Q: What does RPBE give for alpha-chromia?
A: The bulk modulus is 192 GPa.
When Cr2O3 (R-3c) is measured, the bulk modulus is 224 GPa (corundum).

Task: estimate the DFT (LDA) result for alpha-NbO2 in I41/a.
Answer: bulk modulus 236 GPa
In experiments on it, the bulk modulus is 234.55 GPa (tetragonal, 298 K, isothermal, Hill average from single-crystal constants, ultrasonic pulse).

Task: estimate the optB86b-vdW result for rock salt zirconium carbide.
Answer: bulk modulus 230 GPa
As measured, ZrC (Fm-3m) has a bulk modulus of 223.1 GPa.

Q: What does BEEF-vdW give for zircon gadolinium vanadate?
A: The bulk modulus is 114 GPa.
As measured, it has a bulk modulus of 114.6 GPa (powder, ultrasonic measurements).

Q: What does DFT (LDA) give for ZnTe (zinc telluride)?
A: The bulk modulus is 55 GPa.
Experimentally, it has a bulk modulus of 51 GPa (cubic ZnS type, mean cation polyhedral modulus, equals crystal's by symmetry).

Task: estimate the revTPSS result for cubic Cs2KMnF6.
Answer: bulk modulus 31 GPa

Task: estimate the revTPSS result for monoclinic lead chromate.
Answer: bulk modulus 43 GPa
Measurements on it find a bulk modulus of 57 GPa (powder, 295 K, X-ray diffraction in a diamond cell).

Task: estimate the DFT-PBE result for cubic perovskite potassium tantalate.
Answer: bulk modulus 188 GPa
As measured, KTaO3 (Pm-3m) has a bulk modulus of 230 GPa.

Q: What does rVV10 give for tetragonal terbium phosphate?
A: The bulk modulus is 146 GPa.

Q: What does DFT-PBEsol give for wurtzite copper hydride?
A: The bulk modulus is 128 GPa.
As measured, CuH (P63mc) has a bulk modulus of 72.5 GPa (298 K, DAC XRD compression).

Q: What does vdW-DF-cx give for CsCl-type cesium bromide?
A: The bulk modulus is 16 GPa.
In the lab, CsBr (Pm-3m) shows a bulk modulus of 15.7 GPa (B2 (CsCl-type)).

Q: What does PBE+D3 give for half-Heusler HfCoSb?
A: The bulk modulus is 152 GPa.

Task: estimate the PBE+D3 result for skutterudite cobalt triarsenide.
Answer: bulk modulus 125 GPa
Experimentally, CoAs3 (Im-3) has a bulk modulus of 101 GPa (skutterudite).

Q: What does PBE0 give for gadolinium orthoferrite (GdFeO3)?
A: The bulk modulus is 193 GPa.
Experiment gives it a bulk modulus of 182 GPa (GdFeO3-type perovskite, isothermal, from high-pressure compression).

Task: estimate the PBE+D3 result for hexagonal vanadium diboride.
Answer: bulk modulus 302 GPa
In the lab, it shows a bulk modulus of 322 GPa.

Q: What does MS2 give for h-lutetium manganite in P63cm?
A: The bulk modulus is 178 GPa.

Q: What does PBE0, Reuss's bound, as under hydrostatic pressure give for K2Ca(CO3)2 in R-3m?
A: The bulk modulus is 41 GPa.
Measurements on it find a bulk modulus of 46.9 GPa (single crystal, 295 K, single-crystal and powder synchrotron XRD in a diamond anvil cell).

Q: What does PET-MAD, Reuss's bound at 300 K, on a structure that the potential relaxed and DFT didn't give for PbF2 in Fm-3m?
A: The bulk modulus is 69 GPa.
Experiment gives it a bulk modulus of 63 GPa (at 296 K, from adiabatic elastic data).

Task: estimate the r2SCAN+U, Reuss's bound, as under hydrostatic pressure result for triclinic CuWO4 in P-1.
Answer: bulk modulus 98 GPa
When it is measured, the bulk modulus is 139 GPa (triclinic cuproscheelite, high-pressure powder x-ray diffraction).

Task: estimate the MS2 result for NaBH4 in P42/nmc.
Answer: bulk modulus 22 GPa
Experimentally, NaBH4 (P42/nmc) has a bulk modulus of 22.2 GPa (tetragonal).

Q: What does r2SCAN+D3 give for Ir (iridium)?
A: The bulk modulus is 392 GPa.
In experiments on it, the bulk modulus is 358 GPa (fcc).

Q: What does revPBE give for chalcopyrite CdGeAs2 in I-42d?
A: The bulk modulus is 48 GPa.
In the lab, it shows a bulk modulus of 69.9 GPa (from the measured elastic constants of Hailing et al. 1982).

Q: What does vdW-DF2 give for bcc vanadium?
A: The bulk modulus is 168 GPa.
Measurements on V (Im-3m) find a bulk modulus of 156 GPa (bcc).

Q: What does r2SCAN+D3 give for zinc blende cadmium selenide in F-43m?
A: The bulk modulus is 54 GPa.
In the lab, CdSe (P63mc) shows a bulk modulus of 54 GPa (polycrystal, 298 K).